Compound, Space group, System, Method, Volume [Å³ per atom], experimental value
AlN, Fm-3m, -1% uniaxial strain along [111], MEAM (force field), 8.5, unstrained AlN (P63mc): volume = 10.43 Å³/atom (diffraction)